Simulation summary

Q: What does r2SCAN give for half-Heusler GdPtBi?
A: The maximum site-projected spin moment is 6.818 Bohr magnetons.
In experiments on GdPtBi (F-43m), the ordered moment is 7.6 μB (half-Heusler (MgAgAs type), for Gd, 0 K, neutron powder diffraction).

Task: estimate the rSCAN result for a sheet of NiBr2.
Answer: maximum site-projected spin moment 1.535 Bohr magnetons